{"formula": "cubic Pb4TeSe3", "sg": "Pm-3m, #221", "xc": "PET-OMAD-S (machine-learned potential)", "energy of mixing from PbTe and PbSe in the Fm-3m structure [meV/atom]": 24.55}
{"formula": "rhombohedral InSc4N5", "sg": "R-3m, #166", "xc": "PBEsol", "calculated widest gap near the Fermi level [eV]": 0.391, "calculated gap between filled and empty levels [eV]": 0.391}
{"formula": "calcite-type chromium borate", "case": "point defect N_O, 1 of 24 replaced", "xc": "r2SCAN", "lattice constant a [Å]": 4.592, "lattice constant c [Å]": 14.24, "mean distance from the doped site to its nearest neighbour [Å]": 1.466, "change in volume per atom [%]": -0.094}
{"formula": "orthorhombic Cd4S3Se", "sg": "Amm2, #38", "xc": "MACE-MPA-0 (machine-learned potential)", "formation energy [eV/atom]": -0.6}
{"formula": "rhombohedral CuPdSi2Ge2", "sg": "R3m, #160", "case": "point defect In_Si (10-fold site), 1 of 8 replaced", "xc": "PBE", "lattice constant a [Å]": 4.241, "lattice constant c [Å]": 20.02, "mean distance from the doped site to its 10 nearest neighbours [Å]": 2.849, "change in volume per atom [%]": 2.258}
{"formula": "cubic Li8S3O", "sg": "Pm-3m, #221", "case": "point defect As_O, 1 of 4 replaced", "xc": "PBEsol", "remark": "doubtful: it includes the strain energy of another functional's geometry", "substitution energy [eV]": 4.2}
{"formula": "Mg4I3Br5", "case": "atomically thin sheet", "xc": "LDA", "ionization potential [eV]": 6.5}
{"formula": "trigonal Mo2Se3Te", "sg": "P3m1, #156", "case": "point defect S_Se (site 2 of 3), 1 of 12 replaced", "xc": "B3LYP", "calculated widest gap near the Fermi level [eV]": 1.533, "calculated gap between filled and empty levels [eV]": 1.533, "measured": "Mo2Se3Te (alloy, P63/mmc): optical gap = 1.42 eV (1 layer, photoluminescence peak)"}
{"formula": "D023 zirconium trialuminide", "case": "point defect V_Al^{×} (site 3 of 3), Zr-rich environment, 32 atoms per supercell", "xc": "PET-OMat-S (machine-learned potential)", "formation energy [eV]": 0.9}
{"formula": "In3Al2P3As2", "sg": "Cm", "xc": "PBEsol", "hole mass (harmonic mean over directions) [m_e]": 0.179}
{"formula": "trigonal Pb6SSe3Te2", "sg": "P3m1, #156", "case": "point defect In_Pb (site 6 of 6), 1 of 18 replaced", "xc": "r2SCAN", "remark": "doubtful", "net spin moment of the cell [μB]": 0.996}
{"formula": "monoclinic Bi4Se4IBr3", "sg": "Pm, #6", "xc": "PBEsol", "electron effective mass [m_e]": 0.28}
{"formula": "orthorhombic NbTaAsP", "sg": "Imm2, #44", "case": "point defect Ge_As, 1 of 9 replaced", "xc": "PBEsol", "density of states within about 0.4 eV of the Fermi level [states/eV per atom]": 0.248}
{"formula": "In2GaPAs2", "sg": "Imm2", "case": "(100) surface, 8.4 Å film", "xc": "MACE-MPA-0 (machine-learned potential)", "surface energy [J/m2]": 0.5}
{"formula": "CdHgZnS3", "sg": "P3m1", "case": "neutral S vacancy (next to 3 Cd and 1 Hg), under +2% of biaxial strain in the (0001) plane (on the ordered crystal's own axes), 24-atom cell", "xc": "PBE", "calculated widest gap near the Fermi level [eV]": 1.066, "calculated gap between filled and empty levels [eV]": 1.066}
{"formula": "rhombohedral ZnCd3TeSe3", "sg": "R3m, #160", "xc": "PBE+D3(BJ)", "electron effective mass [m_e]": 0.05}